Li3AlN2 (Ia-3): theory against experiment

Band gap. Calculations give 4.15 eV with DFT-HSE06, 3.53 eV with r²SCAN+rVV10 and 3.57 eV with DFT-r2SCAN. In the lab it is 4.4 eV (cubic).

Formation energy. Calculations give -1.025 eV/atom with r²SCAN+rVV10 and -0.995 eV/atom with DFT-r2SCAN. Measurements give -567.8 kJ/mol, or -0.9808 eV/atom (formation enthalpy, cubic, 298 K, oxide melt solution calorimetry).

Density. Calculations give 2.42 g/cm³ with r²SCAN+rVV10 and 2.41 g/cm³ with DFT-r2SCAN. Experiment gives 2.33 g/cm³ (cubic, experimental).

Volume. Calculations give 8.68 Å³/atom with r²SCAN+rVV10 and 8.72 Å³/atom with DFT-r2SCAN. Experiment gives 8.87 Å³/atom (diffraction).